Simulation summary

When YGaN2 in R-3m is calculated with r2SCAN meta-GGA (remark: without LO-TO splitting), the maximum zone-center phonon frequency (no LO-TO splitting) is 605 cm-1. When CoNi4Si10 in I4/m is calculated with PET-OMat-S (machine-learned potential) (remark: without LO-TO splitting), the maximum zone-center phonon frequency (no LO-TO splitting) is 379 cm-1. When Ti4Sn2CN in P-3m1 is calculated with PET-OMat-S (machine-learned potential) (remark: without LO-TO splitting), the maximum zone-center phonon frequency (no LO-TO splitting) is 613 cm-1. We ran DFT (PBEsol) on a freestanding sheet of ZrSSe (remark: without LO-TO splitting) and found that its maximum zone-center phonon frequency (no LO-TO splitting) is 320 cm-1. As measured, Ge (diamond cubic, Fd-3m) has a highest zone-centre phonon of 300.5 cm⁻¹ (300 K, micro-Raman spectroscopy). When germanium in I4/mmm is calculated with SevenNet-0 (machine-learned potential) (remark: without LO-TO splitting), the maximum zone-center phonon frequency (no LO-TO splitting) is 228 cm-1. When gamma titanium aluminide (biaxially strained by -2.4% in the (100) plane) is calculated with DFT-LDA (remark: without LO-TO splitting), the maximum zone-center phonon frequency (no LO-TO splitting) is 340 cm-1. We ran DFT (PBEsol) on gallium vanadate in P-42_1m (remark: without LO-TO splitting) and found that its maximum zone-center phonon frequency (no LO-TO splitting) is 846 cm-1. When a freestanding sheet of ordered GeS0.5Se0.5 is calculated with PET-MAD-S 1.6 (machine-learned potential) (remark: doubtful: it relaxed to a cell whose proportions differ from the given one's by over 8%; without LO-TO splitting), the maximum zone-center phonon frequency (no LO-TO splitting) is 334 cm-1. When Ca2TlTaO6 in P4/mmm is calculated with DFT (PBE) (remark: without LO-TO splitting), the maximum zone-center phonon frequency (no LO-TO splitting) is 787 cm-1. We ran DFT (PBE) on TiSnSi2O8 in Pmmm (remark: without LO-TO splitting) and found that its maximum zone-center phonon frequency (no LO-TO splitting) is 856 cm-1. Measurements on InP (zinc blende (B3), F-43m) find a highest zone-centre phonon of 306.9 cm⁻¹ (confocal micro-Raman). When wurtzite indium phosphide in P6_3mc is calculated with DFT (PBE) (remark: without LO-TO splitting), the maximum zone-center phonon frequency (no LO-TO splitting) is 316 cm-1. When ordered NbAs0.25P0.75 in C2 is calculated with PET-OMAD-S (machine-learned potential) (remark: without LO-TO splitting), the maximum zone-center phonon frequency (no LO-TO splitting) is 381 cm-1.